Computed values

Within DFT-PBE, cubic perovskite GeTiO3 is found to have a Poisson's ratio (Hill average) of 0.298, a longitudinal speed of sound in a polycrystal of 7.837 km/s, a transverse speed of sound in a polycrystal of 4.201 km/s and an elastic Debye temperature of 614.4 K.
Within DFT-PBE, MgCdZnTe3 (space group No. 156) is found to have a hole mass (harmonic mean over directions) of 0.236 m_e.
Within PET-OMat-S (machine-learned potential), Ga2AlN3 (space group No. 8) is found to have a volume of 11.4 Å³ per atom.
Within revTPSS, Ir3Pt (space group No. 44) (remark: doubtful: it includes the strain energy of another functional's geometry) is found to have an energy of formation of 0.16 eV per atom.
Nb (niobium) (space group No. 225) was studied in optB88-vdW, where its volume equals 18.8 Å³ per atom. Experiment gives Nb (Im-3m) a volume of 18.56 Å³/atom (diffraction).
HfZrSiO6 (space group P3m1) was studied in DFT-PBEsol, where its volume equals 9.8 Å³ per atom.
Within DFT-PBE, MgZn2O3 (space group Imm2) (+1% biaxial strain in the (001) plane) is found to have a lowest optical phonon at the zone centre (negative if imaginary) of 117.1 cm⁻¹, a mean electronic relative permittivity of 4.136 and a long-wavelength refractive index (mean over directions) of 2.034.
Within PET-OMat-S (machine-learned potential), Pd2FeCo (space group No. 25) is found to have an energy of formation of 0.04 eV per atom.
Within DFT-PBEsol, InGaN2 (space group P-4m2) (+5.4% shear strain between [110] and [001]) is found to have a mean distance to the nearest neighbour of 2.005 Å, a shortest distance from Ga to its first shell of neighbours of 1.963 Å and a longest distance from Ga to its first shell of neighbours of 1.984 Å.
Ca2BiNbO6 (space group No. 38) was studied in DFT (r2SCAN), where its density equals 3.778 g/cm³, its mean distance to the nearest neighbour equals 2.001 Å, its lattice constant a equals 7.421 Å, its lattice constant b equals 5.958 Å, its lattice constant c equals 9.504 Å and its mean distance from the Ca site to its 3 nearest neighbours equals 2.319 Å.
Sr2TiFeO6 (space group No. 225) ([110] axis strained uniaxially by +1.5%) was studied in DFT-PBEsol, where its calculated band gap equals 0.00 eV.
Within rVV10, ScVBr6 (space group No. 162) is found to have a calculated band gap of 0.00 eV.
ZrPtSi (space group No. 62) was studied in DFT-PBEsol, where its volume equals 16.1 Å³ per atom. Measurements on it find a volume of 16.17 Å³/atom (295 K, diffraction).
A 2D sheet of RuPd4AlI2 (biaxial strain ε_∥ = +1%) was studied in DFT-PBE, where its work function equals 4.80 eV.
ordered HgS0.6Se0.4 (space group No. 160) (ε_biax = +2% in the (0001) plane) was studied in DFT-PBEsol, where its volume equals 27.4 Å³ per atom.
Re3SnC (space group No. 221) was studied in optB86b-vdW, where its density of states within about 0.2 eV of the Fermi level equals 1.064 states/eV per atom.
Hg2Cd (space group No. 139) was studied in DFT (LDA), where its density of states within about 0.2 eV of the Fermi level equals 0.301 states/eV per atom and its mean Fermi velocity equals 10.73 10⁵ m/s.
InAlO3 (space group No. 194) (keeping the InGaO3 lattice) was studied in DFT-PBE (remark: without LO-TO splitting), where its top optical phonon equals 674 cm⁻¹.
Within vdW-DF-C09, AlCu (space group No. 156) is found to have a density of states within about 0.2 eV of the Fermi level of 0.319 states/eV per atom.
Within DFT-PBE, beta-lithium metatitanate is found to have an energy of formation of -2.67 eV per atom. As measured, it has a formation enthalpy of -1670.7 kJ/mol (298.15 K).
MoFeIr2B2 (space group No. 31) was studied in PW91, where its density of states within about 0.4 eV of the Fermi level equals 0.550 states/eV per atom, its spin polarisation near the Fermi level equals -5.40 % and its largest spin moment on one atom equals 2.417 μB.
A 2D sheet of Hf2TiSe6 was studied in DFT-PBE, where its ionization potential equals 5.20 eV.
cinnabar cadmium telluride was studied in DFT-PBE, where its energy of formation equals -0.32 eV per atom. When CdTe (zincblende, F-43m) is measured, the formation enthalpy is -100.8 kJ/mol (300 K).
Within DFT-PBEsol, InGaAl2O6 (space group No. 146) (under an applied pressure of 2.5 GPa) (remark: without LO-TO splitting) is found to have a top optical phonon of 696 cm⁻¹.
Within PET-OMAD-S (machine-learned potential), ordered BaCl0.4Br1.6 (space group No. 85) is found to have an energy of formation of -2.41 eV per atom.
Within DFT (r2SCAN), Mn2Fe2CoNi3 (space group P4mm) (at 20 GPa) (remark: doubtful) is found to have a net moment of 1.92 μB per atom.
Mg2Al2O5 (space group No. 2) was studied in DFT-PBE, where its mean electron mass equals 0.39 electron masses.
ZrSnS4 (space group C2/m) was studied in DFT (LDA), where its volume equals 21.3 Å³ per atom.
CsKMgSe2 (space group No. 115) was studied in PET-OMAD-S (machine-learned potential), where its bulk modulus equals 27 GPa.
Within DFT-PBE, TiSn2N4 (space group No. 122) is found to have a calculated band gap of 1.29 eV.
LiPN2 (space group No. 122) (ε_biax = -0.5% in the (001) plane) was studied in DFT-PBE, where its lowest optical phonon at the zone centre (negative if imaginary) equals 317.6 cm⁻¹.
Within DFT (LDA), WMoSe2Te2 (space group No. 156) is found to have a volume of 21.8 Å³ per atom.